Simulation summary

formula & space group & system & theory & result & experimental value \\
\hline
AgGa$_{3}$ScTb & P3m1, trigonal & - & DFT-r2SCAN & ω$_{p}$,mid/ω$_{p}$,max (principal values) 1; solar absorptivity of a planar surface 45 %; visible light transmittance of a film 200 nm thick 0.00 %; −ε′/ε″ (555 nm) 0.01; R(555 nm) 58 %; polarised reflectance contrast ΔR at 555 nm 7 points & - \\
iridium monosilicide & P2$_{1}$3, cubic & (401) facet & DFT-r2SCAN & work function 4.91 eV & IrSi (Pnma): work function 5.08 eV (photoemission in UHV) \\
AsCaP$_{2}$ & P$\bar{1}$, triclinic & - & DFT-r2SCAN & mass density 3.45 g/cm³; energy relative to competing phases 9 meV atom⁻¹; cohesive energy (E$_{coh}$) 3.65 eV atom⁻¹ & - \\
CaCsO$_{3}$Tl & Cmcm, orthorhombic & - & r²SCAN0 & ε(0) 11.5 & - \\
CeO$_{3}$Rb$_{2}$ & C2/m, monoclinic & - & DFT-r2SCAN & mass density 5.18 g/cm³; energy relative to competing phases -80 meV atom⁻¹; cohesive energy (E$_{coh}$) 4.90 eV atom⁻¹ & CeO3Rb2 (high-temperature, α-NaFeO2 type, R-3m): density 4.94 g/cm³ (powder) \\
C14 Laves phase ScTc$_{2}$ & - & - & r²SCAN, from the optical spectrum & plasma frequency of the conduction electrons 4.39 eV & - \\
AuInTe$_{2}$ & I$\bar{4}$2m, tetragonal & - & r²SCAN, intrinsic part, bands filled at 300 K & unconventional spin Hall conductivity (r²SCAN, spin polarisation along the spin flow) 2 ħ/e S/cm; σ$_{SH}$ (r2SCAN) -2 ħ/e S/cm & - \\
cesium hexafluorogermanate & Fm$\bar{3}$m, cubic & - & DFT-r2SCAN & B$_{0}$ 19 GPa & - \\